Q: What does OFR2 give for Y3RhPd2Ga3 [P-62m] (remark: doubtful: it includes the strain energy of another functional's geometry)?
A: The enthalpy of formation is -0.89 eV per atom.

Task: estimate the SevenNet-0 (machine-learned potential) result for HfZr5Se6 [#189].
Answer: enthalpy of formation -0.77 eV per atom

Task: estimate the RPA@r2SCAN result for IrGa [#194].
Answer: enthalpy of formation -0.17 eV per atom
Experiment gives IrGa (Pm-3m) a formation enthalpy of -86.6 kJ/mol (298 K, direct synthesis calorimetry).

Task: estimate the SevenNet-l3i5 (machine-learned potential) result for Ca2Fe2Cu [Immm] (remark: not the ground state; doubtful: it relaxed to a cell whose proportions differ from the given one's by over 8%).
Answer: enthalpy of formation 0.14 eV per atom

Task: estimate the GGA-PBEsol result for Co7Pd [#44].
Answer: enthalpy of formation 0.05 eV per atom

Task: estimate the r²SCAN result for tetragonal SrZrO3 [#140].
Answer: enthalpy of formation -3.64 eV per atom
Experiment gives SrZrO3 (Pnma) a formation enthalpy of -1767.3 kJ/mol (298 K).

Q: What does SevenNet-0 (machine-learned potential) give for stannite Ag2ZnSiSe4 [#121]?
A: The enthalpy of formation is -0.37 eV per atom.

Q: What does GGA-PBEsol give for In7Bi3As2Sb2 [R3m]?
A: The enthalpy of formation is -0.02 eV per atom.

Task: estimate the MACE-MPA-0 (machine-learned potential) result for Bi2PS2 [#12].
Answer: enthalpy of formation -0.20 eV per atom

Q: What does r²SCAN give for NaGaBi [#12]?
A: The enthalpy of formation is -0.25 eV per atom.

Q: What does r2SCAN+rVV10 give for TiRuPtAl [#119]?
A: The enthalpy of formation is -0.98 eV per atom.

Q: What does GGA-PBEsol give for TiCrNb2C4 [C2/m]?
A: The enthalpy of formation is -0.50 eV per atom.